Computed values

| Formula | Space group | Case | Theory | Remark | Average volume per atom [Å3/atom] | experiment |
|---|---|---|---|---|---|---|
| tetragonal ordered Si0.1Ge0.9 | No. 119 | uniaxial strain ε = -0.8% along [110] | Tersoff (force field) | - | 22 | - |
| monoclinic ordered Sr2SnSi0.5Ge1.5 | No. 8 | - | PET-OMat-S (machine-learned potential) | - | 28 | - |
| cubic Zr2MoRh | No. 225 | - | mBEEF | - | 18 | - |
| orthorhombic Hf2PdSi2 | No. 71 | at a pressure of 1.5 GPa | r2SCAN+D3(BJ) | - | 16 | - |
| Ti4GaGe | P-6m2 | - | hybrid DFT (HSE06) | - | 16 | - |
| rhombohedral Sb | No. 166 | - | vdW-DF3-opt2 | - | 31 | volume 29.99 Å³/atom (78 K, diffraction) |
| Hg4Sn3PbS4 | P3m1 | - | rev-vdW-DF2 | - | 28 | - |
| rhombohedral ordered Mg0.2Cd0.2Zn0.6O | No. 160 | - | hybrid DFT (HSE06) | - | 13 | - |
| hcp Hf | P63/mmc | +1% biaxial strain in the (10-10) plane | rMS-RPBEl | - | 22 | unstrained Hf (P63/mmc): volume 22.35 Å³/atom (diffraction) |
| hexagonal NbCu2 | No. 191 | at a pressure of 12 GPa | DFT (PBEsol) | - | 13 | - |
| monoclinic ordered In0.5Ga0.5S0.5Se0.5 | No. 8 | - | DFT (LDA) | doubtful: it relaxed to a cell whose proportions differ from the given one's by over 8% | 22 | - |
| orthorhombic CuNCO | No. 63 | - | rVV10 | - | 13 | - |
| 2H-TaS2 | - | +1.5% (0001) biaxial strain | DFT (LDA) | - | 18 | unstrained TaS2 (P63/mmc): volume 19.18 Å³/atom (diffraction) |
| HfSnGe2O8 | Cmmm | - | DFT (PBEsol) | - | 11 | - |
| monoclinic KSbO2 | No. 15 | - | hybrid DFT (HSE06) | - | 20 | - |
| rhombohedral ordered SnSe0.5S1.5 | No. 166 | -1.2% (0001) biaxial strain | SCAN+rVV10 | - | 24 | - |
| chalcostibite CuSbS2 | - | uniaxial strain ε = +0.5% along [001] | r2SCAN+rVV10 | - | 21 | unstrained CuSbS2 (Pnma): volume 20.69 Å³/atom (diffraction) |
| monoclinic SrSb3 | No. 12 | - | vdW-DF2 | - | 38 | - |
| CuCN | P6mm | - | rVV10 | - | 16 | - |
| hexagonal V2GaC | No. 194 | uniaxial strain ε = +2.4% along [11-20] | r2SCAN+SOC | - | 12 | - |
| orthorhombic TaMoAu2 | No. 47 | - | DFT (PBEsol) | - | 16 | - |
| Cu | Im-3m | - | DFT (PBEsol) | - | 11 | Cu (Fm-3m): volume 11.50 Å³/atom (diffraction) |
| tetragonal CaScPt2Zn | No. 119 | - | SevenNet-0 (machine-learned potential) | - | 21 | - |
| tetragonal Zn2InPN4 | No. 82 | - | HSEsol | - | 11 | - |
| cubic MgLuPdAg | No. 216 | - | DFT (PBEsol) | - | 19 | - |
| triclinic ordered Sn0.25Ge0.75O | No. 1 | +1.5% (001) biaxial strain | DFT (LDA) | - | 16 | - |
| γ''-NbNi3 | No. 139 | - | vdW-DF-cx | - | 12 | volume 12.14 Å³/atom (diffraction) |
| triclinic ordered TiS2Br1.5Cl0.5 | No. 1 | - | SevenNet-l3i5+D3(BJ) (machine-learned potential) | - | 23 | - |
| monoclinic ordered AgInS0.5Se1.5 | No. 5 | - | optPBE-vdW | - | 28 | - |
| tetragonal CaSc2Ru | No. 123 | - | PET-OMat-S (machine-learned potential) | - | 24 | - |
| rhombohedral SrPbSe2 | No. 166 | - | PET-OMat-S (machine-learned potential) | - | 31 | - |
| monoclinic La3Tl3S3TeSe2 | No. 8 | - | hybrid DFT (HSE06) | - | 32 | - |